Computed values

At the r²SCAN level, a (110) thin film of NiPd (approximately 8 Å thick, {100} in cubic notation, with copper replacing the outermost nickel) shows a computed band gap of 0.00 eV.
At the HSE06@PBE level, 4H-S₂Sn in P6₃mc shows a computed band gap of 1.90 eV. When it is measured, the band gap is 2.22 eV (4-layer polytype, optical absorption).
At the SCAN level, Al₄N₆ScY in Cm shows a computed band gap of 1.81 eV.
At the HSE level, a (101̄0) thin film of MgTe (approximately 7 Å thick, with Se on the outermost Te sites) shows a computed band gap of 2.32 eV.
At the GGA-PBE level, GaO₄P in I4̄ shows a computed band gap of 4.82 eV. In the lab, GaO4P (P3121) shows a band gap of 7.1 eV.
According to r²SCAN, ordered Ga₀.₅Al₀.₅As₀.₅Sb₀.₅ in P3m1 has a computed band gap of 0.69 eV.
At the GGA-PBEsol level, a (010)-oriented LiO₃Ta surface in Cmcm (15.0 Å thick) shows a computed band gap of 0.00 eV. Measurements on bulk LiO3Ta (R3c) find a band gap of 4.7 eV.
At the GGA-PBEsol level, a (110)-oriented Al₃Cu surface in P4/mmm (3.9 Å thick) shows a computed band gap of 0.00 eV.
At the r²SCAN+rVV10 level, alpha-SnSe in Pnma shows a computed band gap of 0.88 eV. Measurements on it find a band gap of 0.9 eV (approximate).
According to DFT-LDA, a (010)-oriented CaSn surface in Cmcm (17.2 Å thick) has a computed band gap of 0.00 eV.
At the HSE level, Hf3TiS8 in P-3m1 shows a computed band gap of 1.12 eV.
At the HSE06@PBE level, the (110) surface of CsCl-type TlI in Pm-3m (8.9 Å film) shows a computed band gap of 2.31 eV. Experimentally, bulk TlI (Cmcm) has a band gap of 2.79 eV.
At the PBE+D3(BJ) level, an isolated sheet of O₄Sn₃Zn in Pmm2 (1 ML) shows a computed band gap of 2.52 eV.
At the GGA-PBE level, a (001)-oriented O₆P₂Zn surface in C2/c (4.7 Å thick) shows a computed band gap of 2.73 eV.
At the GGA-PBE level, ordered Hf₀.₅Ti₀.₅O₂ in P2/c shows a computed band gap of 2.87 eV. In experiments on Hf0.5Ti0.5O2 (orthorhombic, Pbcn), the optical gap is 3.42 eV (film, annealed, indirect allowed transition, XPS Hf:Ti 0.38:0.62, optical absorption).
At the GGA-PBEsol level, an isolated sheet of ordered W₀.₇₅Mo₀.₂₅S₀.₂₅Te₁.₇₅ in Pm (2-layer slab) shows a computed band gap of 0.00 eV.
According to HSE06@PBE, Cl₆CsKSn in F4̄3m has a computed band gap of 3.84 eV.
According to GGA-PBE, a (001)-oriented MnP-type PdSi surface (18.3 Å thick) has a computed band gap of 0.00 eV. Experiment gives bulk PdSi (B31, Pnma) a band gap of 0 eV (a metal, no gap).
At the DFT-LDA level, the (11-20) surface of Si2GeSn in P3m1 (8.2 Å film, hydrogen-capped) shows a computed band gap of 1.28 eV.
According to GGA-PBEsol, C₂N₂TaVZr₂ in Pm has a computed band gap of 0.00 eV.
At the GGA-PBEsol level, a (110) film of ZnSe (about 8 Å thick, with Te for the outermost Se) shows a computed band gap of 1.64 eV.
At the HSE06@PBE level, a (112̄0)-oriented ordered Al₀.₅Ga₀.₅As surface in P3m1 (16.0 Å thick) shows a computed band gap of 1.72 eV.
According to GGA-PBEsol, a (100)-oriented CaN₂ surface in I4/mmm (3.5 Å thick) has a computed band gap of 0.00 eV.
According to GGA-PBE, a (112̄0)-oriented ordered PbS₀.₅Se₀.₅ surface in R3̄m (4.3 Å thick) has a computed band gap of 1.68 eV. Experimentally, bulk PbS0.5Se0.5 (alloy, Fm-3m) has a band gap of 0.33 eV (300 K).